Task: estimate the HSE06 result for Bi1 Cu1 Te2 (P3m1, No. 156).
Answer: calculated Eg^dir 1.04 eV and bandgap calculated with spin–orbit coupling (SOC) 0.00 eV

Q: What does r2SCAN give for wolframite-type NiMoO4 (P2/c, No. 13)?
A: The average volume per atom is 10.5 Å³ per atom.

Q: What does r2SCAN give for Mn2Pd3 (I4/mmm)?
A: The calculated band gap is 0.00 eV.

Task: estimate the HSE06 result for La1 Nb7 O12 (P21/c, No. 14).
Answer: formation energy per atom -2.67 eV atom⁻¹

Q: What does HSE06 give for F5 Sr1 Tb1 (C2/c, No. 15) (remark: 4f levels left out)?
A: The calculated Eg^dir is 9.43 eV and the bandgap calculated with spin–orbit coupling (SOC) is 9.42 eV.

Q: What does r2SCAN give for the Cu1 Ga1 Nb1(010) surface (Amm2, No. 38)?
A: The work function φ is 4.55 eV.

Task: estimate the r2SCAN result for a neutral La vacancy in NaLaOsH6 (F-43m) (La-rich).
Answer: formation energy E_f 8.79 eV

Q: What does the study of a defect (r²SCAN+rVV10, against HSE06's band edges) give for the point defect In_Te in O7 Se1 Te2 (Pmn21, No. 31)?
A: The defect formation energy at mid-gap under the most favorable growth conditions is 0.69 eV.

Task: estimate the HSE06 result for Ba3 S7 Sb2 (C2/c, No. 15).
Answer: calculated Eg^dir 2.84 eV and bandgap calculated with spin–orbit coupling (SOC) 2.76 eV

Task: estimate the r2SCAN result for Au4 Cr1 (I4/m, No. 87).
Answer: formation energy per atom -0.08 eV atom⁻¹

Task: estimate the r²SCAN+rVV10 result for Ag1 As1 In2 S2 (I-4m2, No. 119).
Answer: magnetic moment per atom 0.00 Bohr magnetons per atom

Task: estimate the r²SCAN+U result for 2H-CuCrO2.
Answer: average volume per atom 10.9 Å³ per atom
As measured, it has a volume of 10.92 Å³/atom (diffraction).